{"formula": "alpha-BeO(101̄0) surface", "case": "film 9.3 angstroms in thickness", "xc": "MACE-MPA-0 (machine-learned potential)", "surface formation energy [J/m²]": 1.42}
{"formula": "Sn₂GeSiO₈", "sg": "C2", "xc": "PBEsol", "calculated Eg [eV]": 2.63}
{"formula": "TiTaSi₂(0 1 0) surface", "sg": "Immm", "case": "film 4.5 angstroms in thickness", "xc": "PBE", "work function Φ [eV]": 3.76}
{"formula": "thortveitite-type Cd₂As₂O₇(1 1 0) surface", "case": "film 5.6 angstroms in thickness", "xc": "PBE+D3", "ionization energy [eV]": 7.45}
{"formula": "Ba₂SrTi₃O₉", "sg": "Pm", "case": "neutral Ti vacancy (site 1 of 2), supercell of 30 atoms", "xc": "PBEsol", "average outward movement of the atoms coordinating the defect site [Å]": 0.168, "maximum displacement of a host atom from its unrelaxed position [Å]": 0.291}
{"formula": "TaNbC2", "sg": "P4/mmm", "case": "(110) surface, 4.4 Å film", "xc": "r2SCAN", "work function Φ [eV]": 3.21}
{"formula": "Cd2HgS2Se", "sg": "P3m1", "xc": "PBE", "cell parameter a [Å]": 4.268, "c lattice constant [Å]": 10.45, "calculated density [g/cc]": 5.727, "average nearest-neighbor distance [Å]": 2.590, "minimum interatomic distance [Å]": 2.559}
{"formula": "MgZrN₂(101̄0) surface", "sg": "R3̄m", "case": "film 4.7 angstroms in thickness", "xc": "PBE", "electron affinity χ [eV]": 3.27}
{"formula": "InAl₂SbAs₂(1 0 0) surface", "sg": "Imm2", "case": "film 8.4 angstroms in thickness", "xc": "HSE06", "ionization energy [eV]": 5.35}
{"formula": "GaAl₂N₃", "sg": "Cmc2₁", "case": "neutral antisite Al on the Ga sublattice, pure-element reservoirs, 48-atom supercell", "xc": "WC", "remark": "doubtful: it includes the strain energy of another functional's geometry", "formation energy [eV]": -1.88}
{"formula": "KO₄Br(0 0 1) surface", "sg": "I4₁/a", "case": "film 9.8 angstroms in thickness", "xc": "RPBE", "electron affinity χ [eV]": 3.89}
{"formula": "InAl₂N₃(112̄0) surface", "sg": "P3m1", "case": "film 8.1 angstroms in thickness", "xc": "PBE", "electron affinity χ [eV]": 4.10}
{"formula": "In₂Ga₃AlN₆", "sg": "P3m1", "case": "Cd atom occupying an Al lattice site, 1/4 substitution", "xc": "PBE", "cell parameter a [Å]": 3.340, "c lattice constant [Å]": 16.40, "average nearest-neighbor distance at the 4-coordinate dopant site [Å]": 2.227, "lattice volume change on a per-atom basis [%]": 1.821}
{"formula": "6R-CaGe₂", "case": "neutral native Ca interstitial, supercell of 24 atoms", "xc": "r2SCAN", "maximum displacement of a host atom from its unrelaxed position [Å]": 0.301}
{"formula": "In₄GaAlN₆", "sg": "P3m1", "case": "neutral In vacancy (site 3 of 4), supercell of 36 atoms", "xc": "PBE", "net spin magnetic moment per cell [Bohr magnetons]": 2.998, "maximum spin magnetic moment on a single atom [Bohr magnetons]": 0.765}
{"formula": "InSb₃Se₃S₃", "case": "nanosheet", "xc": "LAK", "remark": "doubtful", "ionization energy [eV]": 5.32}
{"formula": "In2Al2P3Bi", "sg": "Pm", "case": "Ge substituting for Bi, 1 in 4", "xc": "HSE03", "calculated occupied-unoccupied gap [eV]": 0.000}
{"formula": "chalcopyrite CuInTe₂(1 1 0) surface", "case": "film 6.7 angstroms in thickness", "xc": "r2SCAN", "average nearest-neighbor distance [Å]": 2.586, "film thickness t from the outermost nuclear positions [Å]": 4.774, "minimum interatomic distance [Å]": 2.510}
{"formula": "GaAlO₃(112̄0) surface", "sg": "R3̄", "case": "film 4.9 angstroms in thickness", "xc": "PBE", "ionization energy [eV]": 6.73}
{"formula": "CuO", "sg": "P4₂/mmc", "xc": "LDA", "average volume per atom [Å^3/atom]": 10.3, "experiment": "CuO (C2/c): volume = 10.13 Å³/atom (diffraction)"}
{"formula": "Ca₂Bi(0 0 1) surface", "sg": "I4/mmm", "case": "film 8.5 angstroms in thickness", "xc": "PBE", "surface formation energy [J/m²]": 0.42}
{"formula": "sudovikovite (PtSe₂)", "case": "(0001) biaxial strain, ε∥ = +2.4%", "xc": "optB88-vdW", "remark": "doubtful", "density of electronic states g(E) within roughly 0.4 eV on either side of the Fermi level [states/eV per atom]": 0.255}
{"formula": "AlP₃O₉", "sg": "Cc", "xc": "PBE+D3", "remark": "doubtful: it includes the strain energy of another functional's geometry", "ΔHf [eV/atom]": -2.30}
{"formula": "YCu", "sg": "Pm-3m", "xc": "MS2", "density of electronic states g(E) within roughly 0.4 eV on either side of the Fermi level [states/eV per atom]": 0.661}